Computed values

1. PdNiIn4 (space group Fmmm), neutral In interstitial, 24-atom cell: r2SCAN density of states within about 0.4 eV of the Fermi energy 0.403 states/eV per atom
2. Ca₂Pd₄InSn, slab model of the (101̄0) surface, t ≈ 8 Å, outermost Ca atoms replaced with Mg: HSE06 density of states within about 0.2 eV of the Fermi energy 0.361 states/eV per atom
3. YCoF₅ (space group #15): HSE06 calculated maximum gap around the Fermi energy 5.000 eV, calculated ε(lowest unoccupied) − ε(highest occupied) 5.000 eV, largest atomic spin magnetic moment 2.720 μ_B
4. Co3Al (space group I4/mmm): HSE06 magnetization M 1.30 μB per atom
5. SnSi₈C (space group #8), (010) slab, 3.7 Å thick: SCAN E_vac − E_VBM 5.32 eV
6. Sc₂Ge (space group #129), Bi(Ge) center, 1 out of 8: SOGGA substitutional energy 0.35 eV
7. LaH2Cl (space group R-3m), sheet, 1 layer: rVV10 E_vac − E_VBM 6.42 eV
8. K₃NaMo₂O₈ (space group #164), neutral V(O) center (2-fold site), 42-atom cell, chemical potentials of the pure elements: PBEsol formation energy 4.85 eV
9. rhombohedral perovskite LaGaO₃, Ir(Ga) center, 1 out of 8: DD-PBE0 calculated maximum gap around the Fermi energy 4.419 eV, calculated ε(lowest unoccupied) − ε(highest occupied) 4.419 eV; vs lab value: undoped LaGaO3 (Pnma): band gap 4.4 eV
10. Ti₂VSi₂ (space group #127): PBEsol optical reflectivity at a wavelength of 589 nm 52.27 %, 589 nm refractive index 3.488, 193 nm refractive index 1.925, k at 193 nm 2.331
11. Co₅Al₄Ge (space group #123), Au(Co) center (site 2 of 3), 1 out of 20: PBEsol substitutional energy 1.19 eV
12. Co₇Ga₃ (space group #12), (100) slab, 11.3 Å thick: optPBE-vdW (remark: doubtful: the cells may differ in a second way, such as a distortion that only some of them made, so their differences needn't come from the stated change) density of states within about 0.2 eV of the Fermi energy 1.034 states/eV per atom, spin polarisation near the Fermi level -49.61 %, largest atomic spin magnetic moment 1.467 μ_B
13. L12 Fe₃Ga (space group #221), Pb(Ga) center, 1 out of 8: HSE06 substitutional energy 1.54 eV
14. SrAc₂S₂H₄ (space group #139), (100) slab, 6.2 Å thick: HSE06 E_vac − E_VBM 4.08 eV
15. Sb₂SeTe₂ (space group #62), Bi(Se) center, 1 out of 8: HSE06 calculated ε(lowest unoccupied) − ε(highest occupied) 0.000 eV
16. Zn₂AlInN₂O₂ (space group #7): r2SCAN mass per unit volume 5.572 g/cc, mean nearest-neighbour (NN) spacing 1.933 Å, a 5.349 Å, length of lattice vector b 6.526 Å, lattice parameter c 5.678 Å, β (conventional cell) 90.18 deg